Calculated properties

When KCaGd4YO5Cl6 (space group P3) is calculated with DFT-HSE06, the calculated least direct gap is 1.63 eV.
We ran DFT-HSE06 on TeO2 (space group Pnma) and found that its calculated least direct gap is 4.38 eV. As measured, TeO2 (alpha-TeO2 (paratellurite), P41212) has a smallest direct gap of 3.79 eV (powder, diffuse reflectance spectroscopy).
When La2FeVO6 (space group P-1) is calculated with r2SCAN+U, the calculated least direct gap is 0.98 eV.
When Sr2YMn2FeO9 (space group P-3c1) is calculated with DFT-HSE06, the calculated least direct gap is 3.23 eV and the density is 5.77 g/cm³.
When LaHfSbO6 (space group P-1) is calculated with r2SCAN+rVV10, the calculated least direct gap is 4.19 eV.
We ran DFT-r2SCAN on MgAl3GeN5 (space group P21) and found that its calculated least direct gap is 3.86 eV.
When BeCN2 (space group Cc) is calculated with DFT-HSE06, the calculated least direct gap is 3.19 eV.
We ran r2SCANh on K2Cu3O4 (space group C2/m) and found that its calculated least direct gap is 2.19 eV, its density is 4.90 g/cm³ and its energy above competing phases is 101 meV/atom.